Simulation summary

| formula | space group | system | theory | remark | result | measured |
|---|---|---|---|---|---|---|
| LaVTaO<sub>6</sub> | P312, #149 | - | DFT (PBE) | - | density of states within about 0.2 eV of the Fermi level 0.731 states/eV per atom; spin polarisation near the Fermi level 100 %; largest spin moment on one atom 0.978 μB | - |
| W3GeSi5 | Fmm2 | +1.5% biaxial strain in the (001) plane | r2SCAN+D3(BJ)-ATM | doubtful: the average over energy may be far from the value at the Fermi level itself, and can even change the other way | density of states within about 0.2 eV of the Fermi level 0.074 states/eV per atom | - |
| Na<sub>2</sub>ScBiSb | P4/nmm, #129 | at the lattice parameters of Na<sub>2</sub>NdBiSb | DFT (PBEsol) | doubtful | density of states within about 0.2 eV of the Fermi level 0.355 states/eV per atom | - |
| Sr2AsH | P4/mmm | -3% biaxial strain in the (001) plane, other dimensions held | DFT (PBE) | doubtful | density of states within about 0.2 eV of the Fermi level 0.034 states/eV per atom | - |
| ordered Sn<sub>1.5</sub>Si<sub>0.5</sub>C | P3m1, #156 | at a pressure of 2 GPa | rVV10 | doubtful | density of states within about 0.2 eV of the Fermi level 0.286 states/eV per atom | - |
| Ti<sub>2</sub>MoS<sub>4</sub>Se<sub>2</sub> | - | two-dimensional (2D) nanosheet, at the lattice parameters of W<sub>2</sub>MoS<sub>4</sub>Se<sub>2</sub> | PW91 | - | density of states within about 0.2 eV of the Fermi level 0.563 states/eV per atom | - |
| WNbMo<sub>2</sub> | P2/m, #10 | - | revPBE | - | density of states within about 0.2 eV of the Fermi level 0.464 states/eV per atom; mean Fermi velocity 7.116 10⁵ m/s | - |
| ZrNi3 | Pm-3m | - | r2SCAN+rVV10 | doubtful: the average over energy may be far from the value at the Fermi level itself, and can even change the other way | density of states within about 0.2 eV of the Fermi level 1.137 states/eV per atom; mean Fermi velocity 1.187 10⁵ m/s | - |
| Cr<sub>6</sub>Cu<sub>2</sub>CN | Fm-3m, #225 | - | r2SCAN meta-GGA | - | density of states within about 0.2 eV of the Fermi level 1.267 states/eV per atom | - |
| Y<sub>2</sub>Re<sub>4</sub>SiGeC<sub>2</sub> | Amm2, #38 | +1.6% (001) biaxial strain, out-of-plane dimension fixed | DFT (PBEsol) | - | density of states within about 0.2 eV of the Fermi level 0.498 states/eV per atom; energy relative to the unstrained cell 11.18 meV/atom; mean in-plane stress, positive in tension 7.020 GPa | - |
| AlCu | R-3m, #166 | - | r2SCAN meta-GGA | - | density of states within about 0.2 eV of the Fermi level 0.311 states/eV per atom | - |
| Pt<sub>2</sub>PdNiSi<sub>4</sub> | Pm, #6 | at a pressure of 20 GPa | DFT-LDA | - | density of states within about 0.2 eV of the Fermi level 0.260 states/eV per atom | - |
| Au3Cu3In2 | Amm2 | - | r2SCAN meta-GGA | - | density of states within about 0.2 eV of the Fermi level 0.322 states/eV per atom | - |
| GdAgGe | P-62m, #189 | (0001)-plane biaxial strain: +0.8% | DFT (PBEsol) | - | density of states within about 0.2 eV of the Fermi level 0.157 states/eV per atom; spin polarisation near the Fermi level -2.69 %; largest spin moment on one atom 6.808 μB; energy relative to the unstrained cell 1.042 meV/atom; mean in-plane stress, positive in tension 1.069 GPa | - |
| Pd<sub>2</sub>CoNiTi<sub>2</sub>Si<sub>2</sub> | Pm, #6 | - | DFT (PBEsol) | - | density of states within about 0.2 eV of the Fermi level 0.671 states/eV per atom | - |
| Cu2Sb-type manganese aluminum germanide | P4/nmm, #129 | - | WC | - | density of states within about 0.2 eV of the Fermi level 0.516 states/eV per atom; spin polarisation near the Fermi level -47.78 %; largest spin moment on one atom 1.752 μB | ordered moment 1.4 μB (powder, for Mn, neutron diffraction) |